Calculated properties

r²SCAN gives holmium orthoferrite perovskite a mean atomic volume of 11.1 A^3/atom. Experimentally, it has a volume of 11.22 Å³/atom (diffraction).

RPBE predicts that beta-Bi2Mo2O9 (remark: of the electrons alone, at long wavelengths) has a refraction index of 2.17 and a birefringence of 0.0283.

LAK predicts that orthorhombic Cd4P2I3 in Pbca (after r2SCAN+rVV10 structural relaxation) has a calculated minimum direct band gap of 2.30 eV.

r2SCAN0 gives orthorhombic Ba5In4Te4S7 in Imm2 a mean atomic volume of 32.0 A^3/atom. In experiments on it, the volume is 31.43 Å³/atom (293 K, diffraction).